DFT results

compound	space group	system	theory	remark	calculated Eg [eV]	experiment
Ga2AlAs3	P3m1	(11-20) surface, 10.1 Å film	hybrid DFT (HSE06)	-	1.36	-
CdPtHf₄	-	film, in (100) orientation,, approximately 12 Å in thickness, {001}-oriented in the parent tetragonal frame, tantalum in place of the outermost hafnium	PW91	-	0.00	-
HfZrS4	P21/m	sheet, 2 layers	HSE06@PBE	-	2.03	-
SiGeCO6	P2	-	DFT (r2SCAN)	-	4.85	-
Al₂GaLi₃O₆	C2/m, #12	-	PBE0@PBE	-	7.74	-
NiIrSi₄	C2/m, #12	-	DFT-PBE	-	0.00	-
4H-stannic sulfide	P6₃mc, #186	-	HSE06@PBE	-	1.91	band gap 2.22 eV (4-layer polytype, optical absorption)
SiO2	-	(001) film, about 9 Å thick, with Te for the outermost O	HSEsol	-	2.43	-
(010)-oriented δ-caesium lead iodide surface	Pnma, #62	slab thickness = 9.5 Å	hybrid DFT (HSE06)	-	3.50	-
SnSi3CGe3	Amm2	-	DFT (r2SCAN)	doubtful: the gap is so narrow that the bands may be crossed or inverted	0.03	-
YScO₃ (yttrium orthoscandate)	R3, #146	-	HSEsol	-	6.08	YScO3 (amorphous): band gap 6.0 eV (film)
Al₂ClF₅	I4/mmm, #139	-	vdW-DF-cx	-	4.51	-
InAlGaLi₃O₆	Cm, #8	-	DFT-PBE	-	3.03	-
VTiLa₆O₁₂	P6̄2m, #189	-	DFT-PBEsol	-	0.00	-
ordered Si₀.₅Ge₀.₂₅Sn₀.₂₅	R3m, #160	-	DFT-PBE	doubtful: so small a gap may close between the k-points	0.08	-
rock-salt scandium(III) nitride	Fm3̄m, #225	-	hybrid DFT (HSE06)	-	0.90	band gap 1.2 eV (rock salt, ARPES)
RuMnO₃	R3c, #161	-	DFT (LDA)	-	0.00	-
eta-AuSn4	Ccce	(010) surface, 11.8 Å film	DFT-PBEsol	-	0.00	-
(112̄0)-oriented ordered GaP₀.₆As₀.₄ surface	R3m, #160	slab thickness = 5.9 Å	DFT-PBE	-	0.44	bulk GaP0.6As0.4 (alloy, F-43m): band gap 2.1 eV (300 K)
NbTaO₅	C2/m, #12	-	hybrid DFT (HSE06)	-	3.17	-
α-zinc(II) chloride	-	-	HSE06@PBE	-	5.64	-
GaInAl₄Te₃Se₃	-	free-standing 2D crystal	HSE06@PBE	-	2.51	-
GeO₂ (germanium oxide)	I4₁/amd, #141	(001) surface plane, slab thickness = 11.4 Å	DFT-PBE	-	0.00	bulk GeO2 (rutile, P42/mnm): band gap 4.68 eV
Sb₂SeSI₂	Pmn2₁, #31	-	GW (G0W0 from PBE)	-	1.84	-